Compound; Symmetry; Functional; Remark; Result; observed
antimony sulfide bromide; Pnma, orthorhombic; AM05; it relaxed far from the starting structure; "a 8.271 Å; cell length b 3.920 Å; lattice parameter c 11.027 Å"; a = 8.2, b = 3.95, c = 9.7 Å (diffraction, on the paper's own axes)
K2NiF4-type SRO214; -; PBE0; -; "single-crystal elastic constant C33 259 GPa; single-crystal elastic constant C44 64.5 GPa; single-crystal elastic constant C66 58.8 GPa"; C33 257.2 GPa (tetragonal layered perovskite, single crystal, 4 K, resonant ultrasound spectroscopy), C44 69.5 GPa (tetragonal layered perovskite, single crystal, 4 K, resonant ultrasound spectroscopy), C66 65.5 GPa (tetragonal layered perovskite, single crystal, 4 K, resonant ultrasound spectroscopy)
CdCs2Ge3Se8; P212121, orthorhombic; revPBE; it relaxed far from the starting structure; formation energy -0.6 eV atom⁻¹; -
ZnSO4·7H2O; P212121; rVV10; -; mean atomic volume 9 Å³ per atom; -
hcp scandium; -; SCAN; -; mean atomic volume 25 Å³ per atom; volume 25.00 Å³/atom (diffraction)
palladium; -; r2SCAN+D3; -; net magnetic moment μ 0.4 μB per atom; -
beryllium orthosilicate; R-3, rhombohedral; BLYP; -; ε∞ 2.82; -
orthorhombic calcium metagermanate perovskite; -; GGA-PBEsol; -; "modulus of elasticity in shear (isotropic) 107 GPa; polycrystalline Young's modulus E 269 GPa; effective isotropic Poisson ratio 0.257; single-crystal elastic constant C11 311 GPa; single-crystal elastic constant C12 116 GPa; single-crystal elastic constant C13 112 GPa"; shear modulus 109 GPa (perovskite, isotropic aggregate value)